Task: estimate the PBEsol result for Ge$_{2}$SbS$_{2}$I$_{3}$ in Cmcm, No. 63 (at 0.5 GPa).
Answer: average electron effective mass 0.21 m0

Q: What does PET-OMat-S (machine-learned potential) give for Laves phase CsBi2 in Fd-3m?
A: The bulk modulus B$_{0}$ is 30 GPa.

Task: estimate the PET-MAD-S 1.6 (machine-learned potential) result for ScInN$_{2}$ (scandium indium nitride) in Pmmn, No. 59.
Answer: lowest optical phonon frequency at Γ (imaginary shown as negative) 120.9 cm⁻¹

Q: What does PBE+D3(BJ) give for Al$_{4}$SeS$_{3}$ in P3m1, No. 156?
A: The calculated electronic band gap is 1.29 eV.

Q: What does PBE give for BaZn$_{2}$ intermetallic in Imma, No. 74?
A: The atomic volume is 28.7 Å³/atom.

Q: What does r2SCAN give for fcc copper ((001) in-plane biaxial strain of -1%)?
A: The average Fermi velocity is 11.58 10⁵ m/s.

Task: estimate the SevenNet-l3i5 (machine-learned potential) result for LiNaTa$_{2}$O$_{6}$ (lithium sodium tantalum oxide) in R3, No. 146.
Answer: C44 58.12 GPa, Poisson's ratio (Hill) 0.241, longitudinal wave velocity of the polycrystalline aggregate 5.248 km/s, polycrystalline shear wave velocity 3.066 km/s and Θ$_{D}$ (elastic) 445.9 K

Measurements on unstrained ZnGeN2 (Pna21) find a band gap of 3.4 eV (direct).
Q: What does PBE+U give for orthorhombic ZnGeN2 in Pna21 (-0.5% biaxial strain in the (100) plane)?
A: The calculated minimum vertical band gap is 2.018 eV.

Task: estimate the PBEsol result for YCuNi$_{4}$ intermetallic in Cmmm, No. 65.
Answer: electronic DOS in a window of about ±0.2 eV centered on the Fermi energy 0.922 states/eV per atom

Task: estimate the PBEsol result for Mn$_{2}$PAs in Pmn2$_{1}$, No. 31 ((001) in-plane biaxial strain of +3%).
Answer: total magnetic moment per atom 0.81 Bohr magnetons per atom

Q: What does PBE give for YScGa$_{4}$N$_{6}$ (yttrium scandium gallium nitride) in Cm, No. 8 ((001) in-plane biaxial strain of +1.2%) (remark: doubtful)?
A: The hole conductivity effective mass (directional harmonic mean) is 2.224 m0.

Task: estimate the PBE result for LiMg in P-6m2 (-0.75% biaxial strain in the (10-10) plane).
Answer: electronic DOS in a window of about ±0.2 eV centered on the Fermi energy 0.482 states/eV per atom, average Fermi velocity 8.188 10⁵ m/s, E$_{strained}$ − E$_{unstrained}$ 0.466 meV atom⁻¹ and mean in-plane normal stress in the tension-positive convention -0.354 GPa

Q: What does PBE+D3(BJ) give for GaAlAs2 in P3m1 (at 2 GPa)?
A: The average electron effective mass is 0.11 m0.

Q: What does PBEsol give for MgZn$_{2}$Te$_{3}$ (magnesium zinc telluride) in Cm, No. 8 (uniaxial [100] strain of +3%)?
A: The calculated minimum vertical band gap is 1.197 eV.

Task: estimate the SevenNet-l3i5 (machine-learned potential) result for MgCu2-type CaAl$_{2}$.
Answer: longitudinal wave velocity of the polycrystalline aggregate 6.120 km/s, polycrystalline shear wave velocity 3.187 km/s and Θ$_{D}$ (elastic) 381.9 K

Q: What does HSE06@PBE give for ZnHgI$_{4}$ (zinc mercury iodide) in P$\bar{4}$m2, No. 115 ((001) in-plane biaxial strain of +1.2%)?
A: The calculated electronic band gap is 2.45 eV.

Q: What does r2SCAN give for CoAg$_{4}$Al$_{7}$ intermetallic in P2/m, No. 10 (at 4 GPa)?
A: The calculated electronic band gap is 0.00 eV.

Q: What does HSE06@PBE give for cesium hexafluorostannate (Cs$_{2}$SnF$_{6}$) in Fm$\bar{3}$m, No. 225?
A: The calculated electronic band gap is 8.20 eV.

Task: estimate the r2SCAN result for GaAl$_{2}$Sb$_{3}$ (gallium aluminum antimonide) in P3m1, No. 156 (remark: without LO-TO splitting).
Answer: highest phonon wavenumber at q = 0 (without LO–TO splitting) 327 cm⁻¹

Q: What does LDA give for NbW$_{2}$C$_{2}$N in P3m1, No. 156 ((0001) in-plane biaxial strain of +3%)?
A: The lattice constant a is 2.989 Å, the unit-cell edge length c is 8.408 Å, the crystal density is 12.73 g/cm3, the mean nearest-neighbour (NN) spacing is 2.204 Å, the minimum distance from N to its nearest neighbors is 2.194 Å and the distance from nitrogen to the furthest atom in its first coordination sphere is 2.269 Å.

Measurements on KF (Fm-3m) find an electronic permittivity of 1.85 (square of refractive index) and a refractive index of 1.361 (at 589 nm).
Task: estimate the r²SCAN+D3(BJ)-ATM result for carobbiite (potassium fluoride).
Answer: average ε$_{∞}$ 1.944, n$_{avg}$ (long-wavelength limit, mean over directions) 1.395 and optical birefringence (extraordinary minus ordinary) 0.000

Q: What does PBE give for Sc$_{3}$In$_{3}$AlN$_{7}$ (scandium indium aluminum nitride) in Cm, No. 8 ((001) in-plane biaxial strain of +3%)?
A: The calculated minimum vertical band gap is 1.210 eV.

Task: estimate the HSE06+D3(BJ) result for CsVBr$_{3}$ (cesium vanadium bromide) in P6$_{3}$/mmc, No. 194 ((10$\bar{1}$0) in-plane biaxial strain of +4.5%) (remark: not the ground state).
Answer: total magnetic moment per atom 0.60 Bohr magnetons per atom

Task: estimate the PET-OMAD-S (machine-learned potential) result for In$_{4}$AlPAs$_{4}$ in I4mm, No. 107.
Answer: atomic volume 21.3 Å³/atom